Calculated properties

rhenium molybdenum oxide (Re3MoO12) [#107], P = 6 GPa
functional: LDA
remark: doubtful
average DOS within approximately ±0.4 eV of the Fermi level: 0.181 states/eV per atom

barium hafnium rhenium oxide (Ba2HfReO6) [#123], applied [110]–[001] shear of +3.38%
functional: SCAN
average DOS within approximately ±0.2 eV of the Fermi level: 0.245 states/eV per atom
E(ε) − E(0): 4.490 meV/atom
shear component of the stress tensor: 3.105 GPa

4H-Ge, (0001) biaxial strain, ε = +0.75%
functional: LDA
remark: without LO-TO splitting
maximum zone-center phonon frequency (no LO-TO splitting): 284 cm^-1
experimental value: unstrained Ge (diamond type, Fd-3m): highest zone-centre phonon = 301 cm⁻¹ (Raman scattering)

platinum silicide (Pt2Si) [#194], P = 3 GPa
functional: PBE
average DOS within approximately ±0.2 eV of the Fermi level: 0.403 states/eV per atom

tungsten niobium oxide (WNbO4) [#187]
functional: LDA
remark: doubtful: it includes the strain energy of another functional's geometry
heat of formation: -2.45 eV atom⁻¹

intermetallic Ru3RhAl4 [#123], P4/mmm ordered phase, 50% dissimilar pairs
functional: r2SCAN
remark: doubtful
average DOS within approximately ±0.4 eV of the Fermi level: 0.540 states/eV per atom

HgBr [I4/mmm]
functional: PET-OMAD-S+D3(BJ) (machine-learned potential)
atomic volume: 27.5 Å³ per atom
experimental value: volume = 30.00 Å³/atom (diffraction)

intermetallic PdRu3 [#221]
functional: PET-OMat-S (machine-learned potential)
shear modulus (VRH average): 155.4 GPa
Young's modulus (Voigt–Reuss–Hill average): 389.7 GPa
stiffness matrix element C11: 419.1 GPa
stiffness matrix element C12: 186.4 GPa
stiffness matrix element C44: 188.6 GPa
isotropic Poisson ratio (VRH): 0.254